zincblende aluminum phosphide in F-43m, using the GaP cell parameters
functional: PBE
hole mass (harmonic mean over directions): 0.348 m_e

cubic antiperovskite Ca3PbO
functional: HSEsol
computed smallest direct gap: 0.326 eV

InAlAsP in P3m1
functional: PBE
density: 4.135 g/cm³
mean distance to the nearest neighbour: 2.500 Å
lattice constant a: 4.108 Å
lattice constant c: 6.806 Å
mean distance from the P site to its 4 nearest neighbours: 2.499 Å

TiTaAl2 in Amm2
functional: SCAN
remark: doubtful: it includes the strain energy of another functional's geometry
formation energy: -0.37 eV/atom

Cd2SeTe in P-4m2
functional: HSE06
computed band gap: 1.23 eV

vanadium(V) oxide in I4/mmm, pressure: 10 GPa
functional: r2SCAN
change in volume: -6.398 %

HfSSe in R3m, under uniaxial strain of -2.4% in the [1-100] direction
functional: r²SCAN+D3(BJ)
energy relative to the unstrained cell: 5.674 meV/atom
uniaxial stress, positive in tension: -3.103 GPa

cubic PbHfO3 in Pm-3m
functional: r²SCAN+SOC
Poisson's ratio (Hill average): 0.279
longitudinal speed of sound in a polycrystal: 5.491 km/s
transverse speed of sound in a polycrystal: 3.039 km/s
elastic Debye temperature: 419.3 K

Al2NP in P-4m2
functional: PBEsol
hole mass (harmonic mean over directions): 0.478 m_e

titanium monoxide in P63/mmc
functional: GFN1-xTB (tight binding)
volume: 10.0 Å³/atom
experiment: TiO (Fm-3m): volume = 9.89 Å³/atom (diffraction)

B2 iron rhodium in Pm-3m, (001) biaxial strain, ε = -3%
functional: PBEsol
density: 10.26 g/cm³
mean distance to the nearest neighbour: 2.559 Å
shortest distance from Rh to its first shell of neighbours: 2.559 Å
longest distance from Rh to its first shell of neighbours: 2.559 Å
strain normal to the (001) plane: 4.840 %

Hf2ZrCN2 in C2, (001) biaxial strain, ε = -1.2%
functional: SevenNet-0 (machine-learned potential)
volume: 12.1 Å³/atom

RuIr2NbO8 in Cmm2, under uniaxial strain of -1.6% in the [001] direction
functional: PBE
net magnetic moment: 0.00 μB/atom

cubic BTO in Pm-3m, [110]–[001] shear strain: +0.75%
functional: PBE
remark: doubtful: it includes the strain energy of another functional's geometry
energy relative to the unstrained cell: 0.306 meV/atom

PbSn3O4, sheet
functional: r²SCAN+D3(BJ)
remark: doubtful
electron affinity: 2.81 eV

Ba2TiSnO6 in Fm-3m, pressure: 6 GPa
functional: PBEsol
volume: 12.9 Å³/atom

V9TlGe2 in Pmmm
functional: PBE
net magnetic moment: 0.00 μB/atom

BaSrHfZrO6 in P4/nmm
functional: PBE
remark: doubtful: it includes the strain energy of another functional's geometry
formation energy: -3.32 eV/atom

SnSiO4 in P-3m1
functional: SevenNet-0 (machine-learned potential)
elastic constant C44: 17.50 GPa

AlBN2 in Cm, (100) biaxial strain, ε = +0.8%
functional: PET-MAD-S 1.6 (machine-learned potential)
energy relative to the unstrained cell: 2.378 meV/atom
mean in-plane stress, positive in tension: 5.258 GPa

RbKPtI6 in F-43m
functional: MACE-MPA-0 (machine-learned potential)
bulk modulus: 9 GPa

MoTi2Se6 in C2/m
functional: rVV10
density: 5.627 g/cm³
mean distance to the nearest neighbour: 2.563 Å
lattice constant a: 18.21 Å
lattice constant b: 3.490 Å
lattice constant c: 6.181 Å
β of the conventional cell: 90.11 °

Na2AuP in Cmcm, under uniaxial strain of +1% in the [001] direction
functional: HSE06@PBE
computed band gap: 0.81 eV

Ni4GeSi3 in Pm, (001) biaxial strain, ε = +1%
functional: GFN1-xTB (tight binding)
remark: doubtful: it relaxed to a cell whose proportions differ from the given one's by over 8%
volume: 13.9 Å³/atom